Task: estimate the DFT-r2SCAN result for PtPdAl$_{2}$ in Fm-3m.
Answer: ΔE$_{f}$ -0.99 eV/atom

Q: What does DFT-r2SCAN give for Hg$_{3}$SbS$_{4}$ in P-43m?
A: The density ρ is 6.248 g/cm3, the ⟨d$_{NN}$⟩ is 2.633 Å, the length of lattice vector a is 6.095 Å and the mean bond length between the Hg site and its 4 nearest neighbours is 2.628 Å.

Q: What does SevenNet-0 (machine-learned potential) give for VNi$_{5}$ in F-43m (on the lattice of ZrNi5) (remark: without LO-TO splitting)?
A: The highest phonon wavenumber at q = 0 (without LO–TO splitting) is 425 cm^-1.

Q: What does PET-OMAD-S (machine-learned potential) give for Ga$_{4}$B$_{3}$Sb$_{7}$ in R3m?
A: The cell volume per atom is 23.6 A^3/atom.

Task: estimate the r²SCAN+rVV10 result for Tl$_{3}$TeI in C2/m.
Answer: density ρ 7.715 g/cm3, ⟨d$_{NN}$⟩ 3.262 Å, length of lattice vector a 12.51 Å, b 4.609 Å, lattice constant c 13.50 Å and angle between the a and c axes of the conventional cell 106.3 °

Task: estimate the DFT-r2SCAN result for WCo$_{3}$Al$_{2}$ in P4/mmm.
Answer: density of states within about 0.4 eV of the Fermi energy 0.461 states/eV per atom

Task: estimate the DFT-r2SCAN result for Mg$_{5}$Y in P2/m.
Answer: cell volume per atom 24.4 A^3/atom

Q: What does EAM (force field) give for Ni$_{2}$PtAl$_{3}$ in Cmmm (on the lattice of Ni2CuAl3) (remark: without LO-TO splitting)?
A: The highest phonon wavenumber at q = 0 (without LO–TO splitting) is 317 cm^-1.

Q: What does DFT-r2SCAN give for Ga2Sc3N5 in C2/m (remark: without LO-TO splitting)?
A: The highest phonon wavenumber at q = 0 (without LO–TO splitting) is 686 cm^-1.

Task: estimate the BEEF-vdW result for K$_{2}$CdSiSe$_{4}$ in I-42m (on the lattice of K2CdSiTe4) (remark: without LO-TO splitting).
Answer: highest phonon wavenumber at q = 0 (without LO–TO splitting) 366 cm^-1

Q: What does optB88-vdW give for NiAs-type SnCu (+2.4% biaxial strain in the (10-10) plane)?
A: The computed band gap is 0.00 eV.

Task: estimate the AM05 result for Pt$_{2}$CuAl in P4/mmm.
Answer: cell volume per atom 13.5 A^3/atom

Q: What does TM give for B19 WIr in Pmma (+0.8% biaxial strain in the (001) plane)?
A: The cell volume per atom is 15.0 A^3/atom.
As measured, unstrained WIr (Pmma) has a volume of 14.78 Å³/atom (diffraction).

Q: What does DFT-HSE06 give for ordered Cd$_{0.8}$Zn$_{0.2}$S$_{0.2}$Te$_{0.8}$ in R3m?
A: The computed band gap is 1.17 eV.

Task: estimate the DD-r²SCANH result for ordered ScBr$_{2}$I$_{0.5}$Cl$_{0.5}$ in Cm.
Answer: computed minimum vertical band gap 5.124 eV

Task: estimate the SevenNet-0 (machine-learned potential) result for RuAu3 in P-6m2.
Answer: B$_{0}$ 112 GPa

Q: What does DFT-r2SCAN give for SrSnO3 in Cmcm (-1.6% uniaxial strain along [100])?
A: The lowest zone-center optical phonon frequency (negative if imaginary) is 94.74 cm^-1, the orientationally averaged electronic relative permittivity ε$_{r}$,∞ is 3.908 and the direction-averaged n(0) is 1.977.

Task: estimate the DFT-r2SCAN result for ordered Mg$_{0.5}$Cd$_{0.5}$SnP$_{2}$ in I-4.
Answer: CBM effective mass 0.12 m_e

Q: What does DFT-r2SCAN give for α-NaN$_{3}$?
A: The density ρ is 1.957 g/cm3, the ⟨d$_{NN}$⟩ is 1.493 Å, the length of lattice vector a is 6.085 Å, the b is 3.629 Å, the lattice constant c is 5.176 Å and the angle between the a and c axes of the conventional cell is 105.1 °.
Measurements on it find a = 6.211, b = 3.658, c = 5.323 Å (on the paper's own axes). Measurements on NaN3 (F5_1, trigonal, R-3m) find a density of 1.846 g/cm³.

Task: estimate the BLYP result for InAl$_{2}$NSb$_{2}$ in Cm (remark: doubtful: it includes the strain energy of another functional's geometry).
Answer: ΔE$_{f}$ -0.32 eV/atom

Q: What does SCAN+rVV10 give for Ba$_{4}$ZrSnO$_{8}$ in Cmmm (remark: doubtful: it includes the strain energy of another functional's geometry)?
A: The ΔE$_{f}$ is -3.13 eV/atom.

Task: estimate the DFT-PBEsol result for PdNi5 in P-6m2.
Answer: ΔE$_{f}$ 0.09 eV/atom

Task: estimate the SevenNet-l3i5 (machine-learned potential) result for YTaO$_{4}$ in Cmc2$_{1}$.
Answer: B$_{0}$ 105 GPa

Q: What does HSE06+D3 give for AuBr$_{3}$ in P-1?
A: The lowest zone-center optical phonon frequency (negative if imaginary) is 31.28 cm^-1.

Q: What does DFT-PBEsol give for Ti4TaMo3Al2 in P4mm?
A: The cell volume per atom is 15.8 A^3/atom.

Task: estimate the HSEsol result for Ti$_{2}$S in P6$_{3}$/mmc.
Answer: cell volume per atom 15.3 A^3/atom
Measurements on Ti2S (Pnnm) find a volume of 14.72 Å³/atom (diffraction).

Task: estimate the WC result for Na$_{3}$TeF in Pm-3m (-0.8% biaxial strain in the (001) plane).
Answer: cell volume per atom 20.4 A^3/atom

Task: estimate the DFT-PBEsol result for HfMo2N in P4/nmm.
Answer: cell volume per atom 13.5 A^3/atom

Q: What does DFT-PBEsol give for BaYCuSe3 in Cmcm (-3% biaxial strain in the (001) plane)?
A: The lowest zone-center optical phonon frequency (negative if imaginary) is 48.35 cm^-1.

Q: What does PET-MAD-S 1.6+D3(BJ) (machine-learned potential) give for RhBr3 in C2/m (at 4 GPa) (remark: without LO-TO splitting)?
A: The highest phonon wavenumber at q = 0 (without LO–TO splitting) is 262 cm^-1.

Q: What does HSE06+BSE give for ordered Na$_{0.25}$K$_{0.75}$Br in Cmmm?
A: The lowest direct exciton binding energy is 0.932 eV, the energy of the lowest optically active exciton is 4.529 eV and the BSE refractive index at 589 nm is 1.788.

Task: estimate the SCAN+rVV10 result for ordered Mg$_{0.5}$Cd$_{0.5}$Se$_{0.5}$S$_{0.5}$ in P1 (remark: doubtful).
Answer: harmonic average of the effective mass of holes over crystal directions 0.574 m_e